DFT results

With r²SCANh, we obtain for perovskite BaZrS3 (Pnma) a ΔE<sub>f</sub> of -2.18 eV per atom.

Experimentally, SrMoO4 (I41/a) has a highest zone-centre phonon of 886 cm⁻¹ (powder, FT-Raman). Calculations on scheelite-type SrMoO4 (I41/a) with BLYP (remark: without LO-TO splitting) yield an ω<sub>max</sub>(Γ) of 854 cm^-1.

Experiment gives ClCu (F-43m) a band gap of 3.39 eV (low temperature, exciton energy plus binding energy, exciton spectroscopy). Calculations on zinc-blende ClCu with r²SCAN-L yield a theoretical energy gap of 0.72 eV.

In the lab, ZrV2 (Fd-3m) shows a = 7.439 Å (C15). Calculations on C15 ZrV2 (Fd-3m) with DFT-PBE yield a length of lattice vector a of 7.352 angstrom.